- cubic CdO2 (Pa-3), -3.6% biaxial strain in the (110) plane, other dimensions held: r²SCAN (remark: without LO-TO splitting) highest Γ-point phonon frequency 919 cm⁻¹
- CrPbS2 (R-3m): HSE electronic density of states near the Fermi level (within about 0.2 eV) 0.229 states/eV per atom, spin polarisation of the electronic states near the Fermi level 45.47 %, maximum local spin moment 2.958 μ_B
- LiO (P-62m): GGA-PBEsol (remark: without LO-TO splitting) highest Γ-point phonon frequency 899 cm⁻¹; vs observed: LiO (P63/mmc): highest zone-centre phonon = 790 cm⁻¹ (powder, Raman)
- MoNi2 (Cmcm): r²SCAN electronic density of states near the Fermi level (within about 0.2 eV) 0.794 states/eV per atom
- Fr2RbH3 (I4/mmm), -3% biaxial strain in the (100) plane: HSE computed direct band gap 3.007 eV
- D022 VPd3, -2% biaxial strain in the (001) plane: MACE-MPA-0 (machine-learned potential) lowest optical-branch frequency at the BZ center (negative for an imaginary mode) 123.7 cm⁻¹
- Sc2CdGa (Immm): r²SCAN cell parameter a 4.850 Å, cell parameter along the b axis 4.852 Å, cell parameter along the c axis 6.861 Å, ρ 5.596 g/cm3, nearest-neighbor distance averaged over all atoms 2.970 Å, mean nearest-neighbour (NN) distance of cadmium for a coordination number of 8 2.971 Å
- Zr2Mo3N5 (P-6m2): PET-MAD-S 1.6 (machine-learned potential) formation enthalpy -0.88 eV atom⁻¹
- Ti4ZnC2S (P-6m2): r2SCAN+SOC V/N 13.1 A^3/atom
- ordered Cs0.5K1.5AuBi (Pm): TASK (remark: doubtful) hole eff. mass (directional harmonic avg.) 2.575 m₀
- NbZrCu2 (P4mm): DFT-LDA electronic density of states near the Fermi level (within about 0.2 eV) 0.465 states/eV per atom, average vF 4.455 10⁵ m/s
- In4AlPAs4 (R3m), -1% uniaxial strain along [11-20]: r²SCAN V/N 26.6 A^3/atom